DFT results

## Ga4Sb3As [P-43m]
DFT-LDA results
density of states within about 0.4 eV of the Fermi energy: 0.039 states/eV per atom
Hill shear modulus: 34.46 GPa
E$_{VRH}$: 86.56 GPa
energy relative to the composition-weighted average of GaSb and GaAs in their F$\bar{4}$3m forms: 22.13 meV per atom
Hill-averaged Poisson ratio: 0.256
empirically estimated Vickers hardness: 5.204 GPa

## triclinic GaIn$_5$As$_2$P$_4$ [P1, No. 1]
DFT (PBEsol) results
empirically estimated Vickers hardness: 4.930 GPa
longitudinal wave velocity of the polycrystalline aggregate: 4.652 km/s
speed of sound (shear waves, polycrystal): 2.550 km/s
Debye temperature (elastic): 288.4 K

## TaGe2 [P6222]
DFT (PBE) results
remark: doubtful: it includes the strain energy of another functional's geometry
formation energy from the elements: -0.20 eV per atom

## BiScSb$_2$Te$_6$, Pb$_\text{Sb}$ (site 1 of 2) in a sheet, 1 in 4
WC results
remark: doubtful
vacuum work function: 4.98 eV

## CuPt-ordered Ga$_{0.5}$Al$_{0.5}$As [R3m, No. 160], (11$\bar{2}$0) surface, 4.0 Å film
DFT (PBEsol) results
electron affinity χ: 3.79 eV

## trigonal Si$_3$GeSn$_2$ [P3m1, No. 156], (11$\bar{2}$0) surface, 8.4 Å film, hydrogen-capped
DFT (PBE) results
IP: 4.57 eV

## perovskite SnSrO$_3$ [Pnma, No. 62], (100) surface, 8.7 Å film
DFT (PBE) results
average distance from each atom to its closest neighbor: 2.131 Å
extent of the slab's atomic coordinates along the surface normal: 7.931 Å
shortest interatomic distance: 1.967 Å

## trigonal AlBNP [P3m1, No. 156], (11$\bar{2}$0) surface, 11.1 Å film
MS2 results
IP: 5.14 eV

## delafossite InCuO$_2$, (11$\bar{2}$0) surface, 5.0 Å film
DFT (PBEsol) results
average distance from each atom to its closest neighbor: 1.883 Å
extent of the slab's atomic coordinates along the surface normal: 3.250 Å
shortest interatomic distance: 1.788 Å

## chalcopyrite GaCuTe$_2$ [I$\bar{4}$2d, No. 122], (110) surface, 4.3 Å film
DFT (PBE) results
IP: 5.00 eV

## orthorhombic ordered Sb$_2$Se$_{2.5}$S$_{0.5}$ [Pmn2$_1$, No. 31]
r2SCAN meta-GGA results
remark: doubtful: it includes the strain energy of another functional's geometry
formation energy from the elements: -0.27 eV per atom

## GaN, (110)-oriented film, about 11 Å thick
PBE0@PBE results
calculated minimum vertical band gap: 3.514 eV

## orthorhombic TiZrHfGeO$_8$ [P222, No. 16]
PBEsol+U results
remark: doubtful
hole effective mass m$_h$* harmonically averaged over directions: 2.571 m_0

## MoTa$_3$Se$_5$S$_3$, 2D form
PET-OMat-S (machine-learned potential) results
mixing enthalpy ΔH$_{mix}$ with respect to Mo$_4$Se$_5$S$_3$ and Ta$_4$Se$_5$S$_3$ in the same 2D structure: 6.025 meV per atom

## TiMgO$_3$, (0001)-oriented film, about 9 Å thick, with Sn for the outermost Mg
DFT (PBEsol) results
average distance from each atom to its closest neighbor: 1.916 Å
thickness t measured between outermost atomic centres: 9.069 Å
distance from a substituted site to the nearest host atom in the film: 2.123 Å

## tetragonal Al$_4$Ba [I4/mmm, No. 139]
DFT (PBEsol) results
cell length a: 4.527 Å
lattice parameter c: 11.24 Å
calculated density: 3.534 g/cc
average distance from each atom to its closest neighbor: 2.841 Å
shortest interatomic distance: 2.663 Å
experimental value: a = 4.539, c = 11.17 Å (tetragonal), density = 3.54 g/cm³ (X-ray density)

## tetragonal Zr$_2$CN [P4/mmm, No. 123], (110) surface, 9.2 Å film
DFT-LDA results
remark: doubtful: it includes the strain energy of another functional's geometry
surface energy per unit area: 1.81 J m-2

## orthorhombic MoCr$_2$B$_{12}$ [Immm, No. 71]
DFT (PBEsol) results
formation energy from the elements: -0.28 eV per atom

## orthorhombic MnS [Cmc2$_1$, No. 36], v$_\text{S}^{0}$, 32-atom cell, S-rich
r2SCAN meta-GGA results
remark: doubtful: it includes the strain energy of another functional's geometry
ΔE$_f$: 3.94 eV

## trigonal Sn$_3$Ge$_2$Si [P3m1, No. 156], (11$\bar{2}$0) surface, 8.6 Å film, hydrogen-capped
DFT (PBE) results
electron affinity χ: 3.94 eV

## InBr [Cmcm]
rev-vdW-DF2 results
cell length a: 4.509 Å
length of lattice vector b: 12.34 Å
lattice parameter c: 4.628 Å
experimental value: a = 4.46, b = 12.39, c = 4.73 Å (diffraction, on the paper's own axes)

## PtMnSeS$_3$, 2D form
HSEsol results
calculated band gap E$_g$: 0.89 eV

## trigonal ordered KSn$_{0.5}$Ge$_{0.5}$Sb [P3m1, No. 156]
r2SCAN meta-GGA results
calculated largest eigenvalue gap in the neighborhood of the Fermi level: 0.309 eV
calculated highest occupied to lowest unoccupied eigenvalue gap: 0.309 eV

## rhombohedral Nb$_2$Ta$_2$C$_3$ [R3m, No. 160], Mo$_\text{Nb}$ (3-fold site), 1 in 8
DFT-LDA results
density of states within about 0.4 eV of the Fermi energy: 0.402 states/eV per atom

## α-GaLiO$_2$, N$_\text{O}$, 1 in 14
DFT (PBEsol) results
energy of substitution: 5.21 eV

## trigonal ordered Sn$_{0.75}$Ge$_{0.25}$ [P3m1, No. 156]
DFT-LDA results
calculated band gap E$_g$: 0.00 eV

## orthorhombic ordered Sn$_{0.25}$Si$_{0.75}$ [Cmcm, No. 63], (001) surface, 4.0 Å film, hydrogen-capped
r2SCAN meta-GGA results
slab thickness between the outermost non-H nuclei: 2.053 Å
shortest distance between non-H atoms: 2.338 Å

## β-Si$_3$N$_4$, S$_\text{N}$ (site 1 of 2), 1 in 24
DFT (PBEsol) results
cell length a: 7.705 Å
lattice parameter c: 2.929 Å
doped-site bond distance d$_{avg}$, averaged over the 3 nearest neighbours: 2.181 Å
relative change in volume per atom: 2.644 %

## orthorhombic TaTiSi$_2$ [Immm, No. 71], Sb$_\text{Si}$, 1 in 16
LAK results
remark: doubtful: it includes the strain energy of another functional's geometry
energy of substitution: 1.09 eV

## tetragonal ordered Ta$_{0.75}$Nb$_{0.25}$C [I4/mmm, No. 139], v$_\text{Nb}^{0}$, 32-atom cell, from the pure elements
PET-MAD-S 1.6 (machine-learned potential) results
ΔE$_f$: 3.91 eV

## lonsdaleite Ge, (10$\bar{1}$0) surface, 17.3 Å film, hydrogen-capped
HSE06 hybrid DFT results
remark: doubtful: the step to a band edge, which was taken from another method's bands, may not hold here
electron affinity χ: 3.51 eV

## 1T-TiSe$_2$ [P$\bar{3}$m1, No. 164], Sn$_\text{Ti}$, 1 in 9
optB88-vdW results
remark: doubtful: it includes the strain energy of another functional's geometry
energy of substitution: 3.19 eV